Simulation summary

Task: estimate the PBEsol result for TiNb3O8 (space group Immm).
Answer: ΔHf -2.77 eV/atom

Q: What does r²SCAN give for SnSi6C3 (space group Cm, #8)?
A: The lattice constant a is 12.68 Å, the length of lattice vector b is 2.892 Å, the lattice parameter c is 9.091 Å, the calculated density is 3.871 g/cc, the average nearest-neighbor distance is 1.937 Å and the β angle of the conventional unit cell is 123.7 degrees.

Q: What does PW91 give for Cu4BiAs3S4 (space group Pm) (+1.6% biaxial strain in the (001) plane) (remark: doubtful: the average over energy may be far from the value at the Fermi level itself, and can even change the other way)?
A: The density of states within about 0.4 eV of the Fermi energy is 0.125 states/eV per atom.

Q: What does PBEsol give for LaLuO3 (space group P3m1, #156) (ε_biax = -1.6% in the (0001) plane)?
A: The ⟨σ∥⟩ (tension positive) is -4.729 GPa.

Q: What does CHGNet 0.3.0 (machine-learned potential) give for InGa3O6 (space group Cm, #8) (ε_biax = +3.6% in the (100) plane)?
A: The strain energy per atom is 11.61 meV/atom and the ⟨σ∥⟩ (tension positive) is 0.912 GPa.

Task: estimate the PBE result for CO2 (space group Cc, #9).
Answer: calculated band gap 7.09 eV

Task: estimate the PET-MAD-S 1.6 (machine-learned potential) result for In4NP2As (space group R3m, #160) (remark: without LO-TO splitting).
Answer: highest Γ-point phonon frequency 518 1/cm

Q: What does revPBE give for CoCuRh4O8 (space group F-43m, #216) (-2.25% [001] uniaxial strain)?
A: The maximum spin magnetic moment on a single atom is 2.469 Bohr magnetons.

Task: estimate the r²SCAN result for rocksalt SnTe (ε_biax = -3% in the (001) plane).
Answer: atomic volume 30.4 Å^3/atom
As measured, unstrained SnTe (Fm-3m) has a volume of 31.11 Å³/atom (diffraction).

Q: What does PBE give for infinite-layer SrFeO2 (space group P4/mmm, #123) (ferromagnetic (001) sheets with alternating magnetization)?
A: The lattice constant a is 3.920 Å, the lattice parameter c is 3.588 Å, the calculated density is 5.285 g/cc and the average nearest-neighbor distance is 2.134 Å.
In the lab, SrFeO2 (P4/mmm) shows a = 3.991, c = 3.475 Å (diffraction).

Task: estimate the PBEsol result for ZrTiN2 (space group P4/mmm, #123) (ε_biax = +2.4% in the (001) plane).
Answer: density of states within about 0.2 eV of the Fermi energy 0.446 states/eV per atom and average Fermi velocity 6.908 10⁵ m/s

Task: estimate the PBE result for Pb3ZrTi2O9 (space group Cmm2, #35) (under 7.5 GPa pressure).
Answer: lattice constant a 5.581 Å, lattice parameter c 4.162 Å, calculated density 8.137 g/cc, average nearest-neighbor distance 2.024 Å, longest Zr–X distance (X = first-shell neighbor) 2.078 Å and relative volume change -9.443 %

Q: What does PET-MAD-S 1.6 (machine-learned potential) give for Ba3Al2In2 (space group Immm)?
A: The ΔHf is -0.45 eV/atom.

Q: What does PET-OMAD-S (machine-learned potential) give for delafossite CuRhO2 (-1.6% [1-100] uniaxial strain)?
A: The atomic volume is 11.4 Å^3/atom.
Experimentally, unstrained CuRhO2 (R-3m) has a volume of 11.71 Å³/atom (diffraction).

Q: What does LDA give for Ti5RuAlC3 (space group R3m, #160)?
A: The density of states within about 0.2 eV of the Fermi energy is 0.432 states/eV per atom.

Task: estimate the PBEsol result for Sc3Ga2N5 (space group C2/m, #12) (ε_biax = -1.5% in the (001) plane).
Answer: calculated direct band gap 1.381 eV

Task: estimate the LAK result for bcc Nb.
Answer: B0 160 GPa
Experimentally, it has a bulk modulus of 170 GPa (polycrystal, 293 K).

Task: estimate the r²SCAN result for CdMnSSe (space group Cm) (remark: doubtful: it includes the strain energy of another functional's geometry).
Answer: ΔHf -0.88 eV/atom

Task: estimate the PET-MAD-S 1.6 (machine-learned potential) result for CsH2PO4 (space group P21/m) (+1.5% biaxial strain in the (001) plane).
Answer: atomic volume 14.8 Å^3/atom
Measurements on unstrained CsH2PO4 (P21/m) find a volume of 14.67 Å³/atom (diffraction).

Task: estimate the PW91 result for a two-dimensional structure of WMoS4 (remark: doubtful: the gap is so narrow that the bands may be crossed or inverted).
Answer: calculated direct band gap 0.045 eV

Q: What does PBEsol give for RuCo3GeSi3 (space group R3, #146) (+1.5% (0001) biaxial strain, out-of-plane dimension fixed)?
A: The density of states within about 0.2 eV of the Fermi energy is 0.620 states/eV per atom, the spin polarization near the Fermi level is -47.60 %, the maximum spin magnetic moment on a single atom is 0.281 Bohr magnetons, the strain energy per atom is 7.700 meV/atom and the ⟨σ∥⟩ (tension positive) is 6.856 GPa.

Q: What does revPBE give for Cu2O (space group Pn-3m, #224)?
A: The atomic volume is 13.5 Å^3/atom.
In the lab, it shows a volume of 12.97 Å³/atom (diffraction).

Task: estimate the PBE result for InSb-I (+2% [110] uniaxial strain).
Answer: atomic volume 36.9 Å^3/atom
When unstrained InSb (F-43m) is measured, the volume is 33.85 Å³/atom (diffraction).

Task: estimate the PBEsol result for Mg2STe (space group P3m1, #156) (ε_biax = -2% in the (11-20) plane).
Answer: out-of-plane strain normal to (11-20) 2.277 %

Task: estimate the PBEsol result for cubic CsPbF3 (space group Pm-3m, #221).
Answer: calculated density 5.950 g/cc, average nearest-neighbor distance 2.601 Å, lattice constant a 4.803 Å and mean distance d_avg of the 2 nearest atoms from the F site 2.402 Å
Experiment gives CsPbF3 (Pm-3m) a density of 6 g/cm³ and a = 4.775 Å (diffraction).

Task: estimate the PBE result for SiSn (space group R-3m) (-1% biaxial strain in the (11-20) plane).
Answer: atomic volume 27.7 Å^3/atom

Task: estimate the r²SCAN result for Sr2RuSnO6 (space group P4/mmm, #123) (remark: doubtful: it includes the strain energy of another functional's geometry).
Answer: ΔHf -2.21 eV/atom

Task: estimate the rVV10 result for VSnTe4 (space group P2/m) (remark: not the ground state).
Answer: magnetic moment 0.16 Bohr magnetons per atom

Task: estimate the GFN1-xTB (tight binding) result for Al4PAs3 (space group Pmm2, #25) (remark: without LO-TO splitting).
Answer: highest Γ-point phonon frequency 404 1/cm

Task: estimate the PBE result for Pb2FeTaO6 (space group Fm-3m, #225) (under 4 GPa pressure).
Answer: magnetic moment 0.49 Bohr magnetons per atom

Task: estimate the PBEsol result for BaSrZrSnO6 (space group P42/mmc, #131) (remark: doubtful).
Answer: CBM effective mass 0.43 m0

Q: What does PBE+U give for Mn7SbO12 (space group Cm)?
A: The calculated E_CBM − E_VBM over the mesh k-points only (may exceed the true Eg, taken as 0 if below 0.1 eV) is 0.00 eV.